C14H14N4O4 (P-1): calculated and measured properties

Volume
- calculated, HSE06+D3: 9.442 Å³/atom
- calculated, HSE06+D3(BJ): 9.523 Å³/atom
- calculated, r²SCAN+D3(BJ): 9.147 Å³/atom
- calculated, PET-MAD-S 1.6+D3(BJ) (machine-learned potential): 9.231 Å³/atom
- calculated, rVV10: 9.213 Å³/atom
- calculated, r²SCAN+rVV10: 9.019 Å³/atom
- calculated, PET-OMAD-S+D3(BJ) (machine-learned potential): 8.872 Å³/atom
- calculated, vdW-DF3-opt2: 8.982 Å³/atom
- measured: 9.93 Å³/atom (298 K, diffraction)